First-principles data

We ran SevenNet-l3i5 (machine-learned potential) on wolframite-type InVO4 and found that its atomic volume is 11.5 A^3/atom. Experiment gives InVO4 (Cmcm) a volume of 13.53 Å³/atom (diffraction). We ran HSE06 hybrid DFT on monoclinic ordered Sn0.5Ge0.25Si0.25O2 (C2/m) and found that its calculated band gap is 3.46 eV. When tetragonal PbTiO3 (P4mm) is calculated with GGA-PBEsol (remark: doubtful: two programs disagree under PBEsol), the phonon thermal conductivity along the c-axis at 300 K is 3.466 W/mK. Experimentally, it has a thermal conductivity of 2 W/(m K) (single crystal). We ran HSE06 hybrid DFT on monoclinic Nb1 O4 Y1 (P2/c) (under uniaxial strain of +2.4% in the [100] direction, other dimensions fixed) and found that its calculated min. direct gap is 5.410 eV, its strain energy is 6.879 meV atom⁻¹ and its uniaxial tensile stress (negative in compression) is 7.478 GPa. Experiment gives unstrained Nb1 O4 Y1 (C2/c) a band gap of 4.1 eV (powder, absorption edge and luminescence excitation). We ran r2SCAN meta-GGA on monoclinic Al4 Ge1 O8 (C2/m) and found that its calculated band gap is 4.80 eV. When hexagonal Ge1 Pt1 Ti1 (P-62m) is calculated with GGA-PBEsol, the minimum optical phonon frequency ω_min at the Γ point (imaginary modes negative) is 45.34 1/cm. We ran MACE-MPA-0 (machine-learned potential) on YAlO3 (P63cm) and found that its formation energy from the elements is -3.40 eV per atom. As measured, YAlO3 (perovskite, Pnma) has a formation enthalpy of -1813.4 kJ/mol (298 K). When pyrite-type MgO2 is calculated with r2SCAN+D3(BJ)-ATM, the direction-averaged optical dielectric constant is 2.850, the n∞ (orientational average) is 1.688 and the extraordinary minus ordinary refractive index is 0.000.